Simulation summary

| compound | space group | theory | result | observed |
|---|---|---|---|---|
| CsPbBr₃ | P6₃/mmc | hybrid DFT (HSE06) | calculated least direct gap 3.77 eV | - |
| Hg3RhSe2F5 | C2/m | hybrid DFT (HSE06) | calculated least direct gap 2.51 eV | - |
| CsGaCr₂O₈ | P3̄m1 | hybrid DFT (HSE06) | calculated least direct gap 3.93 eV | - |
| Y₂CI₂ | P3̄m1 | HSE06+D3 | calculated least direct gap 1.55 eV; density 5.76 g/cm³; energy above competing phases -18 meV/atom | - |
| Li₂BiSeBr₃ | P3m1 | hybrid DFT (HSE06) | calculated least direct gap 2.15 eV | - |
| NaAlTe₂ | I4̄2d | hybrid DFT (HSE06) | calculated least direct gap 3.09 eV | - |
| SnH2B2O5 | Cm | r2SCAN+rVV10 | calculated least direct gap 4.48 eV | - |
| KAu₃S₂ | P3̄m1 | r2SCANh | calculated least direct gap 3.01 eV; density 6.99 g/cm³ | - |
| SrNbO₂N | Ima2 | hybrid DFT (HSE06) | calculated least direct gap 1.38 eV; density 5.77 g/cm³; energy above competing phases 17 meV/atom | SrNbO2N (perovskite, I4/mcm): band gap = 1.8 eV (powder, UV-vis diffuse reflectance spectroscopy) |
| Cs₂HfF₆ | P3̄m1 | r2SCAN+rVV10 | calculated least direct gap 8.25 eV | - |
| Ni₂Sc₂Se₃ | Imm2 | DFT (r2SCAN) | calculated least direct gap 0.76 eV | - |
| double perovskite Ba₂CaWO₆ | Fm3̄m | hybrid DFT (HSE06) | calculated least direct gap 4.37 eV; density 6.67 g/cm³; energy above competing phases -62 meV/atom | Ba2CaWO6 (I4/m): band gap = 3.6 eV (powder, diffuse reflectance) |
| AgCrGeS4 | P2/m | DFT (r2SCAN) | calculated least direct gap 0.97 eV | - |
| Mg₂NF | Pmma | hybrid DFT (HSE06) | calculated least direct gap 2.96 eV | - |
| GeOF₂ | Cc | hybrid DFT (HSE06) | calculated least direct gap 5.01 eV | - |
| KI | Fm-3m | hybrid DFT (HSE06) | calculated least direct gap 5.03 eV; calculated band gap with spin-orbit coupling 4.69 eV | band gap = 6.3 eV (direct), band gap = 6.0 eV (rocksalt) |
| NaSn4(PO4)3 | R3c | hybrid DFT (HSE06) | calculated least direct gap 4.76 eV | - |
| K₂TaSbO₆ | R3 | hybrid DFT (HSE06) | calculated least direct gap 4.43 eV; calculated band gap with spin-orbit coupling 4.42 eV | - |
| Cs₃Mn₂GeCl₉ | R3m | hybrid DFT (HSE06) | calculated least direct gap 4.27 eV | - |
| ZnNi(CN)₄ | I4̄m2 | DFT (PBE) | calculated least direct gap 3.20 eV | - |
| ZrNI | I4̄m2 | hybrid DFT (HSE06) | calculated least direct gap 2.31 eV | - |
| KNaNb2O6 | R3 | hybrid DFT (HSE06) | calculated least direct gap 3.77 eV | - |
| SrBe₂As₂ | P3̄m1 | DFT (r2SCAN) | calculated least direct gap 1.45 eV | - |
| KFeSe₂ | C2/m | hybrid DFT (HSE06) | calculated least direct gap 2.26 eV | - |
| InNbO₃ | R3m | hybrid DFT (HSE06) | calculated least direct gap 1.52 eV | - |
| BaAg2S2 | P-3m1 | hybrid DFT (HSE06) | calculated least direct gap 1.96 eV | - |
| Na₂ZrBr₆ | P3̄1m | hybrid DFT (HSE06) | calculated least direct gap 3.85 eV | - |
| RbBiCl₂F₂ | Cmcm | hybrid DFT (HSE06) | calculated least direct gap 5.40 eV | - |
| cubic RbBH4 | F-43m | hybrid DFT (HSE06) | calculated least direct gap 7.45 eV | - |
| Tl₄SiO₄ | P4₂/n | DFT (r2SCAN) | calculated least direct gap 2.32 eV | - |
| RbAlW₂O₈ | P3̄m1 | DFT (r2SCAN) | calculated least direct gap 5.21 eV | - |
| Tl₃GaF₆ | Fm3̄m | hybrid DFT (HSE06) | calculated least direct gap 4.25 eV | - |